compound; symmetry; theory; volume at 300 K with vibrations by a learned potential [Å³ per atom]; experiment
MgPd6BBi; F-43m; a learned potential, at 300 K with vibrations, on a structure that the potential relaxed and DFT didn't; 15.22; -
BaAu4Sn12; Im-3; a learned potential, at 300 K with vibrations, on a structure that the potential relaxed and DFT didn't; 25.80; -
β-MnO2; P4_2/mnm; a learned potential, at 300 K with vibrations, on a structure that the potential relaxed and DFT didn't; 9.27; volume 9.25 Å³/atom (diffraction)
LiCrF4; Cmmm; a learned potential, at 300 K with vibrations, on a structure that the potential relaxed and DFT didn't; 10.73; -
Cu3Ge4As7; C2; a learned potential, at 300 K with vibrations, on a structure that the potential relaxed and DFT didn't; 21.45; -
BaCu2Se2; Pnma; a learned potential, at 300 K with vibrations, on a structure that the potential relaxed and DFT didn't; 21.70; volume 21.75 Å³/atom (diffraction)
NdNi4As3; P4/mmm; a learned potential, at 300 K with vibrations, on a structure that the potential relaxed and DFT didn't; 15.33; -
MgRuSb; P4/nmm; a learned potential, at 300 K with vibrations, on a structure that the potential relaxed and DFT didn't; 19.46; -